DFT results

| Compound | Symmetry | System | expt. | Method | Result |
|---|---|---|---|---|---|
| Hf3GeN2 | P6_3/mmc, #194 | (20-21) surface plane | - | DFT (r2SCAN) | surface energy per unit area 1.8 J/m² |
| Ti15W17 | Fm-3m | - | - | DFT (r2SCAN) | magnetization M 0.1 μB/atom |
| WCoSi | Ama2, #40 | - | - | DFT (r2SCAN) | theoretical energy band gap 0.0 eV |
| Cs2GeCl4 | P2_12_12, #18 | - | - | hybrid DFT (HSE06) | theoretical energy band gap 4.3 eV |
| Mg3AsN | I4/mcm | - | - | DFT (r2SCAN) | density 3.63 g/cm³; ΔE vs. competing phases -35 meV atom⁻¹; energy of cohesion 3.46 eV per atom |
| Er2NiRhAs2 | P-6m2 | (11-28) surface, no spin | - | r2SCAN+rVV10 | work function 4.0 eV |
| Be3WN4 | Pmn21 | - | - | hybrid DFT (HSE06) | formation energy from the elements -0.8 eV per atom |
| NaAgMgSnO4 | P2_1/c, #14 | - | - | hybrid DFT (HSE06) | theoretical direct gap E_g^dir 2.86 eV |
| Ca13Pb2Ti15Tc2O48 | P1, #1 | - | - | DFT (r2SCAN) | magnetization M 0.1 μB/atom |
| SiSe2 | I-42d, #122 | - | SiSe2 (Ibam): density = 3.65 g/cm³; SiSe2 (phase not stated): cohesive energy = 3.61 eV per atom (heats of formation) | DFT (r2SCAN) | density 3.89 g/cm³; ΔE vs. competing phases 17 meV atom⁻¹; energy of cohesion 3.75 eV per atom |
| AgAsS2 | P-1, #2 | - | AgAsS2 (R-3): volume = 21.44 Å³/atom (diffraction) | r2SCAN+rVV10 | volume per atom 22 Å³/atom |
| ThRu2P2 | Pnma, #62 | (100) surface plane | - | DFT (r2SCAN) | surface energy per unit area 1.6 J/m² |
| ZrMoC2 | P63/mmc | - | - | DFT (r2SCAN) | theoretical energy band gap 0.0 eV |
| AcP | P63/mmc | - | - | hybrid DFT (HSE06) | formation energy from the elements -1.7 eV per atom |
| Heusler Co2VAl | - | - | - | DFT (r2SCAN) | density 6.95 g/cm³; ΔE vs. competing phases -81 meV atom⁻¹; energy of cohesion 4.87 eV per atom; D(E_F) 0.28 per eV per atom |
| NaLi2Sc4W3Mo2Co2 | P4/mmm, #123 | - | - | DFT (r2SCAN) | compression modulus 58 GPa |